Simulation summary

[optB88-vdW] rhombohedral Pd3TeS4Se (R3): formation energy per atom = -0.34 eV per atom
[DFT-r2SCAN] orthorhombic ScYB4 (Immm): electron-phonon mass enhancement parameter λ = 0.374, electron mean free path at room temperature = 10.23 nm
[DFT-PBEsol] AlB2-type VB2 (P6/mmm), uniaxial strain ∥ [0001]: +1.5%: average DOS within approximately ±0.2 eV of the Fermi level = 0.415 states/eV per atom, mean Fermi speed = 4.839 10⁵ m/s, strain energy = 2.336 meV/atom, tension-positive uniaxial stress = 6.824 GPa
[DFT-r2SCAN] monoclinic Y2Ba2O5 (C2/m): hole conductivity effective mass (directional harmonic mean) = 1.376 mₑ
[DFT-r2SCAN] YAgPb2S4 (P2/m), on the lattice of YAgSn2S4 (remark: without LO-TO splitting): highest phonon wavenumber at q = 0 (without LO–TO splitting) = 295 cm^-1
[DFT-r2SCAN] orthorhombic CuRu3Ti4 (Pmmm): lattice parameter along the a axis = 3.069 Å, unit cell dimension b = 4.323 Å, c lattice constant = 8.667 Å, density ρ = 8.062 g/cm^3, mean nearest-neighbor separation = 2.649 Å
[DFT (LDA)] tetragonal Ga5CuZr (P4/mmm): formation energy per atom = -0.30 eV per atom
[vdW-DF-C09] Ti4VMo3C4 (R3m): average DOS within approximately ±0.4 eV of the Fermi level = 0.824 states/eV per atom
[DFT (LDA)] ZrHfSe2Te2 (P2/m), on the lattice of ZrTiSe2Te2: average DOS within approximately ±0.2 eV of the Fermi level = 0.245 states/eV per atom
[optPBE-vdW] MgScHf (P3m1): V/N = 23.2 Å³ per atom
[SOGGA] V5RhZn2 (P-4m2) (remark: doubtful: it includes the strain energy of another functional's geometry): formation energy per atom = -0.14 eV per atom
[DFT-r2SCAN] tetragonal ordered GaAs0.6Sb0.4 (I-4m2): theoretical E_g^dir = 0.449 eV [measured: GaAs0.6Sb0.4 (alloy, F-43m): band gap 0.95 eV (298 K, E0 transition; flash-evaporated films and bulk samples, optical measurement)]
[DFT-HSE06] trigonal Mo4NbZr (P-3m1): bulk modulus = 216 GPa
[DFT-r2SCAN] cubic InAg2Ca (Fm-3m), 1.5 GPa: theoretical bandgap = 0.00 eV
[DFT-HSE06] rhombohedral AlZnScO4 (R3m), uniaxial strain ∥ [0001]: +2.4%: theoretical bandgap = 4.91 eV
[r2SCAN-L] hexagonal CuScSi (P63/mmc): formation energy per atom = -0.60 eV per atom
[DFT-r2SCAN] tetragonal GaFrO2 (I-42d), -3.6% (001) biaxial strain, out-of-plane dimension fixed: mean nearest-neighbor separation = 2.126 Å, shortest Ga–X distance (X in the first shell) = 1.820 Å, distance from Ga to its farthest first-shell neighbor = 1.820 Å
[r2SCAN-L] cubic BiSnPd4 (F-43m), fixed Ag4SnBi cell: average DOS within approximately ±0.2 eV of the Fermi level = 1.130 states/eV per atom
[rSCAN] cubic PbAuSc (F-43m) (remark: doubtful: it includes the strain energy of another functional's geometry): formation energy per atom = -0.67 eV per atom
[DFT-PBEsol] tetragonal YLiO2: V/N = 12.6 Å³ per atom [measured: YLiO2 (P21/c): volume 12.87 Å³/atom (diffraction)]
[DFT-r2SCAN] tetragonal Pt2ScYMg (I-4m2), +1% (001) biaxial strain: lattice strain Δd/d_0 of the (001) planes = -0.893 %
[DFT-PBEsol] TaMo3CN (Cm): lowest zone-center optical phonon frequency (negative if imaginary) = 133.2 cm^-1, electron-phonon mass enhancement parameter λ = 0.598, electron mean free path at room temperature = 3.989 nm
[DFT-PBEsol] tetragonal SnCs2Cl5I (I4mm), fixed Cs2GeCl5I cell: static dielectric constant = 7.7
[MGGAC] monoclinic CdLiAgO2 (C2/m): average electron effective mass = 0.20 mₑ
[DFT-r2SCAN] Lu2Se3 (P21/m): density ρ = 7.823 g/cm^3, mean nearest-neighbor separation = 2.748 Å, lattice parameter along the a axis = 7.898 Å, unit cell dimension b = 3.947 Å, c lattice constant = 8.030 Å, lattice angle β of the conventional cell = 95.57 °
[DFT (LDA)] rhombohedral CS2 (R-3c), 8 GPa: lowest zone-center optical phonon frequency (negative if imaginary) = 36.50 cm^-1
[DFT-PBEsol] trigonal SbGa3N3As (P3m1): lowest zone-center optical phonon frequency (negative if imaginary) = 17.30 cm^-1
[DFT-PBEsol] rhombohedral Sr4As2BrI (R-3m): average electron effective mass = 0.40 mₑ
[DFT-HSE06] Cd5HgS4Te2 (P1) (remark: without LO-TO splitting): highest phonon wavenumber at q = 0 (without LO–TO splitting) = 277 cm^-1
[DFT-PBEsol] Ca3PbS4 (P4/mmm), at 4 GPa: V/N = 22.0 Å³ per atom
[PBEsol on HSE06 bands + spin-orbit coupling] tetragonal ZnMg2N2 (I4/mmm), -1.2% (100) biaxial strain: 300 K electron mobility averaged over x, y and z = 240.3 cm² V⁻¹ s⁻¹, electron mobility at room temperature averaged over directions in the strained plane = 218.5 cm² V⁻¹ s⁻¹, μ_e at room temperature (⊥ strained plane) = 283.8 cm² V⁻¹ s⁻¹, direction-averaged hole drift mobility at room temperature = 38.03 cm² V⁻¹ s⁻¹, average hole drift mobility in the plane of strain at room temperature = 56.13 cm² V⁻¹ s⁻¹, hole mobility perpendicular to the strained plane at room temperature = 1.821 cm² V⁻¹ s⁻¹
[DFT-PBEsol] LaLu3Se4F4 (Imm2): hole conductivity effective mass (directional harmonic mean) = 0.656 mₑ, frequency of the highest optical mode at Γ in the computed cell = 474.7 cm^-1